According to r²SCAN, In3Se4 (space group R-3m) has a net magnetic moment μ of 0.0 μB per atom.
At the r2SCAN+U level, In2V2O7 (space group P-1) (remark: the magnetic order is undecided) shows a largest local moment of 0.91 μ_B, a μ_0M of 0.16 T and an energy advantage of parallel spin alignment over the best alternative arrangement of 0.2 meV per magnetic atom.
According to r2SCAN+rVV10, Sc3Se2S2 (space group C2/m) has a net magnetic moment μ of 0.0 μB per atom.
At the r²SCAN level, the V_Cu (q = 0) defect in SrPdCu (space group Pnma) (Cu-rich limit) shows an energy of formation of 0.3 eV.
At the r²SCAN level, Cs8Mg4(TeO4)(SeO4)7·24H2O (space group P1) shows a theoretical band gap E_g of 4.2 eV.
According to PBEsol, La3Sb2Te (space group Immm) has an atomic volume of 33 Å³ per atom.
According to PBEsol, Zn15PtO16 (space group Cm) has a shear elastic modulus of 35 GPa and an elastic modulus (E) of 98 GPa.
At the r2SCANh level, Zn7In8Al8SnO32 (space group Fmm2) shows a theoretical E_gap with SO coupling of 1.70 eV, a calculated density of 5.68 g/cm^3 and an energy relative to the most stable decomposition products of 130 meV per atom.
According to r2SCAN+rVV10, SbSiTe3 (space group R-3) has a calculated density of 5.46 g/cm^3, an energy relative to the most stable decomposition products of -22 meV per atom and a cohesive energy E_c of 3.16 eV atom⁻¹.
According to r²SCAN, the (0001) surface of Sc4P3Te (space group R-3m) has a work function φ of 4.7 eV.
At the r²SCAN level, CaGe2B2O8 (space group Pnma) shows an atomic volume of 11 Å³ per atom.
According to r2SCANh, Ag3PS4 (space group Pmn21) has a theoretical minimum direct band gap of 2.18 eV and a calculated density of 4.65 g/cm^3. As measured, it has a band gap of 2.43 eV (powder, diffuse reflectance).
According to r2SCAN+rVV10, Ta3O6N (space group Cm) has an electron density-of-states effective mass of 1.27 m₀, a hole DOS mass of 12.73 m₀, a minimum directional electron effective mass of 0.42 m₀, an electron effective mass in the heaviest direction of 4.35 m₀, an energy of the next band above the CBM at the same k-point, relative to the CBM of 0.67 eV and a minimum energy spacing between the highest and second-highest valence bands near the band edge of 0.09 eV.
According to r²SCAN, Mn4Fe2Ga3 (space group P-3m1) has a ΔH_f of -0.1 eV atom⁻¹.
According to r²SCAN, Ho3PdGe3 (space group C2/m) has a calculated density of 9.28 g/cm^3, an energy relative to the most stable decomposition products of 3 meV per atom and an electronic density of states at the Fermi level N(E_F) of 0.40 per eV per atom.
At the r²SCAN level, Mg3MoO6 (space group R-3) shows a net magnetic moment μ of 0.0 μB per atom.
At the r2SCAN+rVV10 level, Y3SbTe2 (space group Immm) shows an atomic volume of 29 Å³ per atom.
According to r2SCAN+U, ordered PbZr0.5Ti0.5O3 (space group P4mm) has a ΔH_f of -2.7 eV atom⁻¹.
At the HSE06 level, Ga10Si2O19 (space group Pm) shows a theoretical minimum direct band gap of 4.50 eV.
According to r²SCAN, the (130) surface plane of SrNi5As3 (space group Cmcm) (spin polarization neglected) has a work function φ of 4.0 eV.
At the r²SCAN level, the (2-10) surface plane of Fe2Co13 (space group P-1) shows an E_surf of 2.4 J/m2.
According to r²SCAN, the (210) surface of zinc-blende ZnS (space group F-43m) has a molecular H2 adsorption energy (DFT, r2SCAN) of -0.10 eV.
According to r2SCAN+rVV10, the (10-12) surface of Sc2InTe (space group P63/mmc) has a work function φ of 3.2 eV.
According to r2SCAN's harmonic phonons, and in part a learned potential's expansion of a structure that it relaxed and DFT didn't, Li2ZnSnS4 (space group Pc) has a zero-point renormalization of the band gap (r2SCAN phonons) of -218 meV, a band gap renormalization at 300 K relative to the static lattice (r2SCAN phonons) of -406 meV and a temperature coefficient of the bandgap dE_g/dT around 300 K using r2SCAN phonons of -0.959 meV/K.
At the the study of a defect (r2SCAN, along one configuration coordinate) level, Ga on Ni's site in Mg6NiO8 (space group Fm-3m) shows a defect luminescence FWHM at 300 K of 0.54 eV and a defect Huang-Rhys factor S of 11.3.
According to r²SCAN, olivine-type NaSmGeO4 has an atomic volume of 15 Å³ per atom. Measurements on NaSmGeO4 (Pna21) find a volume of 14.31 Å³/atom (diffraction).
At the r²SCAN level, SrYScTe4 (space group Pnma) shows a ΔH_f of -1.7 eV atom⁻¹.
According to r2SCAN+rVV10, Ag8FeSb7S8 (space group Cm) (remark: the magnetic order is undecided) has a net magnetic moment μ of 0.1 μB per atom.
At the the study of adsorption in HSE06+D4 (starting from r2SCAN's structures) level, the (102) surface plane of stannite CuZn2GaSe4 (remark: at this coverage) shows a ΔE_ads of H (HSE06-D4) of 0.69 eV.
At the r2SCAN+rVV10 level, Pd2TlTe (space group Pbcm) shows a net magnetic moment μ of 0.0 μB per atom.
At the r²SCAN level, NaAuSn (space group Imm2) shows a B_0 of 50 GPa.
At the a fit to the RPA's screening (on r2SCAN's bands) level, BiAl7Si16O42(O2)3 (space group P1) shows a range-separation parameter μ of 1.38 Å⁻¹.